* sodium iodide (NaI) (space group Fm-3m): SevenNet-0 (machine-learned potential) (remark: without LO-TO splitting) top optical phonon 96 cm-1; vs experiment: NaI (Fm-3m): highest zone-centre phonon = 115 cm⁻¹ (film, far-infrared transmission)
* TiRuIrAl (space group P4mm): DFT-PBEsol bulk modulus 239 GPa
* ordered NbAs₀.₅P₀.₅ (space group Cm), +2% uniaxial strain parallel to [001]: PET-OMat-S (machine-learned potential) energy relative to the unstrained cell 4.112 meV/atom, uniaxial stress, positive in tension 3.847 GPa
* ordered Hf₀.₅Zr₀.₅O₂ (space group P-4m2): DFT-r2SCAN energy of formation -3.8 eV/atom
* PdRh₂Fe (space group P4mm), at the lattice parameters of FeCo₂Pd: DFT-PBE Drude plasma energy (along c) 4.939 eV, resistivity times mean free path, ρλ (mean over directions) 5.609 10⁻¹⁶ Ω m², resistivity times mean free path, ρλ (in the basal plane) 4.777 10⁻¹⁶ Ω m², resistivity times mean free path, ρλ (along c) 8.601 10⁻¹⁶ Ω m²
* ordered W₀.₇₅Mo₀.₂₅Te₂ (space group Pm): vdW-DF-cx energy of formation -0.1 eV/atom
* CoMnHf (space group Imma): optB88-vdW (remark: not the ground state) calculated band gap 0.0 eV
* La4Hf3O12 (space group R-3), on the lattice of La4Ti3O12: TPSS mean electron mass 1.26 m_e
* HgTl2C2 (space group P-3m1): DFT (LDA) (remark: doubtful: it includes the strain energy of another functional's geometry) energy of formation 1.6 eV/atom
* ordered Ge₀.₅Si₂.₅N₄ (space group R-3m), under biaxial strain of -3% in the (0001) plane: RPBE calculated smallest direct gap 2.728 eV
* delafossite silver aluminium oxide (space group R-3m), uniaxial strain ∥ [0001]: -3.6%, transverse dimensions constant: DFT-PBEsol (remark: without LO-TO splitting) top optical phonon 761 cm-1; vs experiment: unstrained AgAlO2 (3-layer polytype, R-3m): highest zone-centre phonon = 711 cm⁻¹ (powder, Raman)
* AlW₃ (space group Pm-3n): DFT-PBEsol lattice constant a 4.954 Å, density 15.80 g/cm³, mean distance to the nearest neighbour 2.550 Å